DFT-LDA predicts that Co1 Ge2 Pd3 Si2 (No. 6) (at p = 6 GPa) has a volume of 13.6 Å³/atom.
GGA-PBEsol predicts that Ba₃ZrTi₂O₉ (barium zirconium titanium oxide) (No. 35) (at p = 2.5 GPa) has a volume of 13.3 Å³/atom.
PET-MAD-S 1.6 (machine-learned potential) predicts that Mg3HgSTe3 (Pmm2) (+1% uniaxial strain along [100]) has a volume of 31.5 Å³/atom.
GGA-PBE gives C4 Ge3 Si7 (No. 160) (at p = 3 GPa) a volume of 14.0 Å³/atom.
DFT-LDA gives CaCu5-type lanthanum pentanickel (-0.5% (0001) biaxial strain) a volume of 13.2 Å³/atom. In experiments on unstrained LaNi5 (P6/mmm), the volume is 14.46 Å³/atom (diffraction).
MACE-MPA-0 (machine-learned potential) gives IrPdSi2 (Pmn21) a volume of 14.7 Å³/atom.
GGA-PBEsol predicts that ZrPdSi2 (Pmc21) has a volume of 16.0 Å³/atom.
GGA-PBEsol gives LaYAl₂O₆ (lanthanum yttrium aluminum oxide) (No. 155) a volume of 10.5 Å³/atom.
SevenNet-l3i5 (machine-learned potential) gives δ′-niobium nitride (No. 194) a volume of 11.0 Å³/atom. In experiments on it, the volume is 10.55 Å³/atom (diffraction).
vdW-DF predicts that BaPt₃O₆ (barium platinum oxide) (No. 65) has a volume of 14.0 Å³/atom.
GGA-PBE gives Ag₆MgO₄ (silver magnesium oxide) (No. 186) a volume of 14.5 Å³/atom.
GGA-PBEsol predicts that Ag₃In₃AuSb (silver indium gold antimonide) (No. 25) has a volume of 21.1 Å³/atom.
SevenNet-l3i5 (machine-learned potential) predicts that lanthanum phosphate (LaPO₄) (No. 63) has a volume of 12.0 Å³/atom. Experimentally, LaPO4 (P21/c) has a volume of 12.74 Å³/atom (diffraction).
PBE+D3(BJ) predicts that WMo3S8 (Imm2) (+1% biaxial strain in the (010) plane) has a volume of 17.6 Å³/atom.
r2SCAN meta-GGA gives Bi1 Ge1 Sb1 Se4 (No. 119) a volume of 27.0 Å³/atom.
PET-OMAD-S (machine-learned potential) predicts that Cl1 In2 P1 (No. 166) has a volume of 23.9 Å³/atom.
PBE+D3(BJ) predicts that In2 S1 Se1 (No. 6) (ε_[100] = -3%, uniaxial) has a volume of 27.4 Å³/atom.
GGA-PBEsol gives Y₃Sc₂GaN₆ (yttrium scandium gallium nitride) (No. 8) a volume of 12.6 Å³/atom.
GGA-PBE predicts that B82 Ni₂In has a volume of 14.2 Å³/atom. In the lab, it shows a volume of 13.56 Å³/atom (diffraction).
PBE+D3(BJ) predicts that Ga2 Se1 Te1 (No. 187) has a volume of 27.2 Å³/atom.
GGA-PBE gives Ti₃W₉Al₄ intermetallic (No. 5) (+0.8% (001) biaxial strain) a volume of 15.9 Å³/atom.
DFT-LDA gives aluminum nitride (AlN) (No. 216) a volume of 10.2 Å³/atom. In the lab, AlN (P63mc) shows a volume of 10.43 Å³/atom (diffraction).
DFT-LDA gives CdAl intermetallic (No. 227) a volume of 19.4 Å³/atom.
PBE+D3(BJ) predicts that zinc-blende gallium phosphide has a volume of 20.2 Å³/atom. When GaP (F-43m) is measured, the volume is 20.24 Å³/atom (diffraction).